DFT results

Task: estimate the PBE+D3(BJ) result for CuInI4 in P-3m1 (+1.2% biaxial strain in the (0001) plane).
Answer: electronic density of states near the Fermi level (within about 0.4 eV) 0.807 states/eV per atom, E_strained − E_unstrained 1.263 meV per atom and average in-plane normal stress (+ tensile, − compressive) 0.563 GPa

Q: What does GW (G₀W₀@PBEsol) give for CdZn3O4 in P-43m, #215?
A: The theoretical bandgap is 1.11 eV.
When CdZn3O4 (alloy, P63mc) is measured, the band gap is 2.46 eV (film, near-band-edge luminescence).

Q: What does DFT-PBEsol give for InGaSe3 in C2/m, #12?
A: The atomic volume is 24.4 A^3/atom.

Q: What does DFT-PBEsol give for rocksalt calcium selenide in Fm-3m, #225?
A: The atomic volume is 25.4 A^3/atom.

Task: estimate the DFT-r2SCAN result for Al4P3As in Cm, #8 (remark: doubtful: it includes the strain energy of another functional's geometry).
Answer: formation energy -0.72 eV per atom

Task: estimate the DFT-PBE result for LuYCo4 in F-43m (+2% uniaxial strain along [110], other dimensions held).
Answer: average distance from each atom to its closest neighbor 2.656 Å, shortest Y nearest-neighbour distance 2.945 Å and maximum first-shell bond length around yttrium 3.111 Å

Task: estimate the DFT-r2SCAN result for L12 Pt3In in Pm-3m, #221 (remark: doubtful).
Answer: electronic density of states near the Fermi level (within about 0.2 eV) 0.730 states/eV per atom

Q: What does DFT-PBEsol give for Pb3Si3N8 in Pm, #6?
A: The avg. NN distance at the Pb site (4 neighbors) is 2.137 Å.

Q: What does DFT-PBE give for Y2Mn2AlB2 in C2/c, #15?
A: The theoretical band gap on the k-point mesh, which may exceed the true gap (0 if below 0.1 eV) is 0.00 eV.

Task: estimate the HSE06@PBE result for RbNbO3 (rubidium niobate) in Amm2, #38 (same cell size and shape as KNbO3).
Answer: theoretical bandgap 3.78 eV

Q: What does DFT-PBE give for SiGe in P3m1 (-0.8% biaxial strain in the (0001) plane)?
A: The atomic volume is 21.8 A^3/atom.

Q: What does DFT (LDA) give for Sn5SSe5Te4 in P3m1, #156 (remark: doubtful: the average over energy may be far from the value at the Fermi level itself, and can even change the other way)?
A: The electronic density of states near the Fermi level (within about 0.4 eV) is 0.412 states/eV per atom.

Q: What does DFT-PBE give for Fe3NiN in Pm-3m?
A: The total DOS at the Fermi energy is 1.150 states/eV per atom, the spin polarization near the Fermi level is -36.48 % and the maximum local spin moment is 2.170 Bohr magnetons.

Task: estimate the DFT-PBEsol result for Hf2GeSiTe2 in P-4m2 (+1% biaxial strain in the (001) plane) (remark: doubtful).
Answer: cell length c 8.922 Å, mass density 9.496 g/cm3 and strain component in the direction normal to (001) -2.941 %

Task: estimate the r²SCAN+D3(BJ) result for Sb2STe2 in Cm (at 3 GPa).
Answer: a 14.51 Å, unit-cell parameter b 4.046 Å, cell length c 9.460 Å, mass density 6.361 g/cm3, average distance from each atom to its closest neighbor 2.709 Å and shortest Sb nearest-neighbour distance 2.469 Å

Task: estimate the BLYP result for Cd2ZnTe3 in I-4m2, #119.
Answer: atomic volume 36.5 A^3/atom